* TiGeSiO6 (P2): GGA-PBEsol mean electron effective mass 2.84 m_e
* Mg3WO6 (R-3): PET-MAD-S 1.6+D3(BJ) (machine-learned potential) (remark: without LO-TO splitting) highest zone-center phonon frequency 867 cm-1
* ordered Ga₀.₅Al₁.₅BP₃ (No. 8), -4.5% biaxial strain in the (100) plane, other dimensions held: GGA-PBE hole mass (harmonic mean over directions) 0.408 m_e, energy relative to the unstrained cell 54.91 meV/atom, mean in-plane stress, positive in tension -12.19 GPa
* Mg₂Cu₃O₅ (No. 119): SevenNet-0 (machine-learned potential) shear modulus (Hill average) 19.51 GPa, Young's modulus (Hill average) 55.11 GPa, elastic constant C11 171.0 GPa, elastic constant C12 90.17 GPa, elastic constant C13 104.7 GPa, elastic constant C33 97.65 GPa
* SiC (P-6m2): rev-vdW-DF2 lowest optical phonon at the zone centre (negative if imaginary) 65.49 cm⁻¹
* YScInN₃ (No. 156): GGA-PBEsol lowest optical phonon at the zone centre (negative if imaginary) 104.7 cm⁻¹, mean electronic relative permittivity 9.397, long-wavelength refractive index (mean over directions) 3.066
* Be3InPBi2 (P-6m2): GGA-PBE theoretical band gap 0.00 eV
* GaTe, sheet: r²SCAN mean electron effective mass 0.30 m_e
* TiTaRe₂ (No. 47): GGA-PBEsol volume 15.3 Å³/atom
* Pd₈In₂Se (No. 123): PET-OMat-S (machine-learned potential) volume 16.7 Å³/atom
* rhombohedral graphite (carbon) (No. 166), started as C2/m: optB88-vdW volume 8.8 Å³/atom; vs experiment: volume 8.74 Å³/atom (diffraction)
* L10 FePd (P4/mmm), spins alternating (001) planes: GGA-PBEsol volume 13.2 Å³/atom